Computed values

In5As3S3 (Pmm2), +3.6% biaxial strain in the (010) plane by hybrid DFT (HSE06) => calculated direct gap E_g,dir 0.972 eV, energy difference ΔE with respect to the unstrained lattice 18.68 meV/atom, half-trace of the in-plane stress tensor (compression negative) 2.842 GPa
monoclinic C20H28I2O4 (P2_1/c) by rVV10 (remark: doubtful) => V/N 10 Å3/atom
orthorhombic AlYGeO5 (Pbam), (010) biaxial strain, ε = +3% by DFT-PBEsol => V/N 11 Å3/atom
orthorhombic ordered Zn0.5Mg0.5Se (Pmc2_1) by OFR2 => orientationally averaged effective hole mass (harmonic average) 0.429 m_0
cubic copper(I) tetracyanoborate (CuBC4N4) (P-43m), (110) biaxial strain, ε = +1% by hybrid DFT (HSE06) => calculated direct gap E_g,dir 4.910 eV, energy difference ΔE with respect to the unstrained lattice 0.468 meV/atom, half-trace of the in-plane stress tensor (compression negative) 0.520 GPa
rhombohedral Fe2AsI (R3m) by MACE-MPA-0 (machine-learned potential) => lowest Γ-point phonon frequency excluding acoustic modes (imaginary reported as negative) 67.24 cm-1
hexagonal PdTiS2 (P-6m2) by hybrid DFT (HSE06) (remark: without LO-TO splitting) => highest-frequency Γ mode without LO–TO splitting 482 cm-1
monoclinic Ti2Al2O7 (C2/m) by DFT (r2SCAN) (remark: doubtful) => V/N 11 Å3/atom
CdZnTe2 (P-4m2), +3% uniaxial strain along [110] by TASK => lowest photon energy hν with α ≥ 10 μm⁻¹ 3.158 eV, R(589 nm) 22.48 %, refractive index at 589 nm 2.802, k (589 nm) 0.047, refractive index at 193 nm 1.884, k (193 nm) 1.910
rhombohedral ordered GeS0.5Te0.5 (R3m), (0001) biaxial strain, ε = -1.5% by DFT-PBEsol => lowest Γ-point phonon frequency excluding acoustic modes (imaginary reported as negative) 74.69 cm-1
tetragonal MgAu3 (I4/mmm), +2% [001] uniaxial strain, lateral dimensions fixed by EAM (force field) => energy difference ΔE with respect to the unstrained lattice 3.095 meV/atom, uniaxial normal stress (compression negative) 2.747 GPa
tetragonal Sc4BSb2 (I4/mmm), (100) biaxial strain, ε = -2% by DFT-PBEsol => density of states N(E) averaged over approximately E_F ± 0.2 eV 0.654 states/eV per atom, energy difference ΔE with respect to the unstrained lattice 11.65 meV/atom, half-trace of the in-plane stress tensor (compression negative) -4.548 GPa
triclinic CdGePAs (P1) by DFT (r2SCAN) => V/N 24 Å3/atom
tetragonal Rh5VNb4 (P4/mmm), (001) biaxial strain, ε = +0.75% by PET-OMat-S (machine-learned potential) => energy difference ΔE with respect to the unstrained lattice 1.328 meV/atom, half-trace of the in-plane stress tensor (compression negative) 1.819 GPa
tetragonal Ti2Ca2As2OCl2 (I4/mmm) by hybrid DFT (HSE06) => largest local spin magnetic moment μ_spin 0.828 Bohr magnetons
V2PdNi3 (P4/mmm) by PET-OMat-S (machine-learned potential) => lowest Γ-point phonon frequency excluding acoustic modes (imaginary reported as negative) 92.93 cm-1
orthorhombic Ag2KPSe4 (I222) by SevenNet-l3i5 (machine-learned potential) => incompressibility 20 GPa
orthorhombic Pd5Co (Cmmm), parallel spins by DFT-PBEsol => unit-cell edge length a 3.808 angstrom, b-axis length 11.48 angstrom, unit-cell parameter c 3.840 angstrom, crystallographic density D_x 11.69 g/cm^3, average nearest-neighbour interatomic distance 2.668 angstrom
Pb2SnS2Te (I4/mmm) by hybrid DFT (HSE06) (remark: doubtful: it includes the strain energy of another functional's geometry) => ΔE_f -0.4 eV per atom
trigonal VW2S4Te2 (P3m1) by PBEsol+SOC => magnetization M 0.1 Bohr magnetons per atom
NbCr3C2N2 (C2/m) by r2SCAN+rVV10 => density of states N(E) averaged over approximately E_F ± 0.2 eV 0.337 states/eV per atom
cubic In3S4 (Fd-3m), (001) biaxial strain, ε = +2% by DFT-PBEsol => V/N 24 Å3/atom; vs experiment: unstrained In3S4 (Fd-3m): volume 22.02 Å³/atom (diffraction)
Mg2SeS (P-4m2), -3% uniaxial strain along [100] by SevenNet-l3i5 (machine-learned potential) => V/N 25 Å3/atom
trigonal ordered PbGe0.25Si1.75 (P3m1), external pressure of 2 GPa by TASK (remark: doubtful: the cell's symmetry or starting geometry may have kept it from a lower structure) => density of states N(E) averaged over approximately E_F ± 0.4 eV 0.364 states/eV per atom